Computed values

orthorhombic TiHfPbSrO6 (Pmmm, #47)
functional: PBE
remark: doubtful: it includes the strain energy of another functional's geometry
energy of mixing ΔE_mix (reference states: Sr2HfTiO6 and Pb2HfTiO6, both in space group P4/mmm): -1.186 meV atom⁻¹

monoclinic CuAg(001) surface (C2/m, #12), thickness t = 8.6 Å
functional: vdW-DF-C09
work function: 4.49 eV

orthorhombic FeCo(010) surface (Cmmm, #65), thickness t = 6.1 Å
functional: PBE
mean nearest-neighbour distance: 2.417 Å
film thickness t from the outermost nuclear positions: 4.082 Å
shortest interatomic distance: 2.384 Å

monoclinic Al6As2PSb3(010) surface (Cm, #8), thickness t = 18.7 Å
functional: PBE
electron affinity χ: 4.37 eV

monoclinic Al6GaAs5Sb2 (Cm, #8), neutral aluminum monovacancy (V_Al) (site 6 of 6), 42-atom supercell
functional: r2SCAN
average outward displacement of the defect's nearest neighbors: -0.057 Å
largest displacement of a host atom: 0.230 Å

KBrF6 (R-3), (11-20) surface, 11.3 Å film
functional: LDA
VBM depth below vacuum: 9.02 eV

hexagonal NbC(10-10) surface (P63/mmc, #194), thickness t = 12.8 Å
functional: PBE
work function: 3.84 eV
experimental value: NbC (Fm-3m): work function 4.02 eV (298 K)

InZr2C MAX phase (P63/mmc, #194), neutral indium monovacancy (V_In), 32-atom supercell
functional: r2SCAN
D(E) averaged from about 0.4 eV below to about 0.4 eV above EF: 0.366 states/eV per atom

monoclinic Co5Ru(001) surface (P2/m, #10), thickness t = 12.4 Å
functional: r2SCAN
net spin moment: 1.67 μB/atom

L10 CoPt (P4/mmm), (110) surface, 7.5 Å film
functional: PBEsol
net spin moment: 1.15 μB/atom

hexagonal IrMn3 (P63/mmc, #194)
functional: PBEsol
unit-cell parameter a: 5.106 Å
c lattice constant: 3.994 Å
calculated density: 13.15 g/cm³
mean nearest-neighbour distance: 2.433 Å
shortest interatomic distance: 2.399 Å
experimental value: IrMn3 (L12 (AuCu3 type), Pm-3m): density 11070 kg/m³

tetragonal Ga3As2Sb(100) surface (I-4m2, #119), thickness t = 4.1 Å
functional: r²SCAN+D3(BJ)
electron affinity χ: 3.83 eV

wurtzite CdO (P63mc), (10-10) surface, 12.4 Å film
functional: LDA
E_surf: 0.96 J/m2
experimental value: CdO (Fm-3m): mean surface energy 0.5 J/m² (rough surface enthalpy from heat of dissolution of powder, heat of solution calorimetry)

tetragonal NbTaS8 (P422, #89)
functional: MS2
theoretical band gap: 0.00 eV

monoclinic TiMgO3 (C2/m, #12), neutral titanium monovacancy (V_Ti), 30-atom supercell
functional: r2SCAN
average outward displacement of the defect's nearest neighbors: 0.213 Å
largest displacement of a host atom: 0.624 Å

orthorhombic MoW(001) surface (Imma, #74), thickness t = 18.0 Å
functional: PBE
E_surf: 3.02 J/m2

vacancy-ordered double perovskite MoCs2Cl6, neutral native chlorine interstitial (Cl_i), 36-atom supercell
functional: PBE
total magnetic moment per cell: 7 μB
largest single-site spin moment (m_max): 1.389 μB

monoclinic Si5C2Ge3 (Cm, #8)
functional: r2SCAN
unit-cell parameter a: 11.73 Å
lattice parameter b: 3.567 Å
c lattice constant: 8.850 Å

rhombohedral Cd4SSeTe2(11-20) surface (R3m, #160), thickness t = 6.6 Å
functional: PBEsol
VBM depth below vacuum: 5.48 eV

monoclinic AlInPAs (Pm, #6), neutral phosphorus monovacancy (V_P) (site 1 of 3), 24-atom supercell
functional: r2SCAN
average outward displacement of the defect's nearest neighbors: -0.060 Å
largest displacement of a host atom: 0.776 Å

monoclinic ZrHf3Cu2 (Cm, #8)
functional: SevenNet-l3i5 (machine-learned potential)
remark: doubtful: it relaxed to a cell whose proportions differ from the given one's by over 8%
E_form: -0.11 eV/atom

trigonal Al2W3Ti3C4 (P-3m1, #164)
functional: r2SCAN
remark: doubtful: it includes the strain energy of another functional's geometry
E_form: -0.41 eV/atom

tetragonal ReNCl4 (I4, #79), molybdenum dopant on a rhenium site (Mo_Re), substitution level 1/4
functional: PET-OMat-S (machine-learned potential)
remark: doubtful: it includes the strain energy of another functional's geometry
substitution energy E_sub: -0.20 eV

monoclinic AlGaInAs3 (Cm, #8)
functional: HSE06@PBE
theoretical lowest direct bandgap: 1.268 eV

monoclinic W2Se3S (Cm, #8)
functional: PBE+D3(BJ)
remark: doubtful
average electron effective mass: 0.46 m0

monoclinic Ga2TeSe (Cm, #8), freestanding sheet, 2-layer slab
functional: r²SCAN+D3(BJ)
theoretical lowest direct bandgap: 1.591 eV
experimental value: GaTe0.5Se0.5 (alloy, monoclinic, C2/m): band gap 1.8 eV (nanostructure, photoluminescence)

CrPAs (C2/m), (100) surface, 7.3 Å film
functional: r2SCAN
remark: doubtful
D(E) averaged from about 0.2 eV below to about 0.2 eV above EF: 0.638 states/eV per atom

tetragonal AgCu3 (P4/mmm, #123), gold dopant on a copper site (Au_Cu) (site 1 of 2), 4.17% Au-doped, under -2% (001) epitaxial strain
functional: PBEsol
unit-cell parameter a: 3.632 Å
c lattice constant: 3.850 Å
avg. dopant–NN distance (12 neighbors): 2.677 Å
per-atom volume change ΔV/V0: 1.206 %

Ga4TeSe3, freestanding sheet
functional: PBE+D3(BJ)
remark: doubtful: it includes the strain energy of another functional's geometry
E_form: -0.43 eV/atom

cubic BaCl2(111) surface (Fm-3m, #225), thickness t = 8.5 Å
functional: r2SCAN
theoretical lowest direct bandgap: 6.262 eV

monoclinic SnSi5Ge2C4 (Pm, #6)
functional: r2SCAN
calculated density: 4.169 g/cm³
mean nearest-neighbour distance: 1.984 Å
unit-cell parameter a: 6.368 Å
lattice parameter b: 3.298 Å
c lattice constant: 8.588 Å
angle β between the conventional lattice vectors a and c: 92.32 °

rhombohedral SnCdMgSiO6 (R3, #146), gold dopant on a magnesium site (Au_Mg), substitution level 1/4
functional: PBEsol
total magnetic moment per cell: 1 μB
largest single-site spin moment (m_max): 0.434 μB